[r2SCAN] SnTa2O6 (P4): density = 7.55 g/cm³, energy above competing phases = 44 meV/atom, cohesive energy = 6.72 eV/atom
[r2SCAN] Ba2Sn3O8 (R-3m): formation energy = -2.22 eV per atom
[linear response in r²SCAN] Al2B3 (R-3m), spin-orbit: if heavy: electron-phonon coupling λ = 0.55
[r²SCAN+U] Sr3WO6 (P21/c): volume = 14.3 Å³ per atom
[r2SCAN] Nd2BiHfO4 (P4/mmm): density = 8.80 g/cm³, energy above competing phases = 141 meV/atom, states at Fermi level = 0.07 per eV per atom
[PBEsol] NaCa2C6S2 (R3m): bulk modulus = 81 GPa
[r2SCAN] Pt2TiO6 (Pbcn), temperature: 300, grain: 50: lattice thermal conductivity along c at 300 K by the Boltzmann equation in r2SCAN = 29.96 W/(m K), share of the lattice thermal conductivity in r2SCAN at 300 K that is left in grains of 50 nm = 33 %
[r2SCAN] Re2SiO6 (P-31m): formation energy = -2.02 eV per atom
[r²SCAN+rVV10] As2S3 (Pna21): density = 3.27 g/cm³, energy above competing phases = 11 meV/atom, cohesive energy = 3.23 eV/atom [measured: As2S3 (phase not stated): density 3.49 g/cm³, cohesive energy 3.32 eV per atom (heats of formation)]
[r2SCAN] Ti4N4IBr3 (P4mm): shear modulus = 19 GPa, Young's modulus = 46 GPa
[r²SCAN0] La2W3O12 (C222): electronic permittivity = 2.61, lowest optical vibration at Γ = -28 cm⁻¹, highest vibration at Γ, with the longitudinal shift = 1029 cm⁻¹
[Boltzmann equation in r²SCAN] Cs5SnP3 (P21/c), temperature: 300: mean lattice thermal conductivity in r2SCAN at 300 K = 0.22 W/(m K), lattice thermal conductivity in its worst direction at 300 K by the Boltzmann equation in r2SCAN = 0.20 W/(m K), ratio of the best direction's lattice thermal conductivity to the worst's at 300 K by the Boltzmann equation in r2SCAN = 1.17, mean width of the phonons, as a share of their frequency, at 300 K by the Boltzmann equation in r2SCAN = 6.30 %, share of the lattice thermal conductivity that is tunnelling between modes at 300 K by the Boltzmann equation in r2SCAN = 59.00 %
[HSE06] LiGaGe2N4 (I-42m): net magnetic moment = 0.00 μB per atom
[at 0 K, r²SCAN] NaAg7Ta8O24 (R3): largest clamped Pockels coefficient r = 0.64 pm/V, largest clamped n³r over the permittivity along the field = 0.55 pm/V, clamped n³r in the best direction = 5.5 pm/V
[strained cells' stresses (r²SCAN+rVV10)] InGeAsSe (R3m), temperature: 300, bands: hse06, carriers: electrons, doping: 19: longitudinal modulus, as AMSET was given it = 58 GPa
[Boltzmann equation in PET-MAD, on a structure that the potential relaxed and DFT didn't] ordered In0.2Ga0.8N (I-4m2), temperature: 300: share of the lattice thermal conductivity that is tunnelling between modes at 300 K by the Boltzmann equation in a learned potential = 0.00 %, share of the heat-carrying phonons' scattering that is by four-phonon collisions at 300 K by the Boltzmann equation in a learned potential = 5.0 %, free path beyond which half of the heat is carried at 300 K by the Boltzmann equation in a learned potential = 158.3 nm, lattice thermal conductivity along a at 300 K by the Boltzmann equation in a learned potential = 109.51 W/(m K), lattice thermal conductivity along b at 300 K by the Boltzmann equation in a learned potential = 109.51 W/(m K), lattice thermal conductivity along c at 300 K by the Boltzmann equation in a learned potential = 59.99 W/(m K) [measured: In0.2Ga0.8N (alloy, P63mc): thermal conductivity 4.7 W/(m K) (film, doped, 125 nm, along c, 295 K, time-domain thermoreflectance)]